{"formula": "AsGa3Li2Te4", "sg": "Cmc21", "xc": "r2SCAN+rVV10", "computed direct gap E_g^dir [eV]": 0.91}
{"formula": "MgGeN2", "sg": "I-42d", "observed": "MgGeN2 (Pna21): band gap = 4.28 eV (film, optical transmittance), density = 4.41 g/cm³ (X-ray density, X-ray powder diffraction)", "xc": "HSE", "computed direct gap E_g^dir [eV]": 4.00, "density [g/cm^3]": 4.44, "formation energy with respect to competing phases [meV per atom]": 29}
{"formula": "strontium calcium tantalum nitride SrCaTaN3", "sg": "Cc", "xc": "r2SCANh", "computed direct gap E_g^dir [eV]": 3.83, "density [g/cm^3]": 5.53, "formation energy with respect to competing phases [meV per atom]": 4}
{"formula": "Zn3SiAs2Se2", "sg": "P-4m2", "xc": "HSE", "computed direct gap E_g^dir [eV]": 1.38, "computed E_g^SOC [eV]": 1.27}